At the hybrid DFT (HSE06) level, WPbBa2O6 (R-3) shows a volume of 16.1 Å³/atom.
According to r²SCAN+U, FeKF4 (Cmcm) has a volume of 15.3 Å³/atom. In experiments on FeKF4 (Pmn21), the volume is 15.11 Å³/atom (diffraction).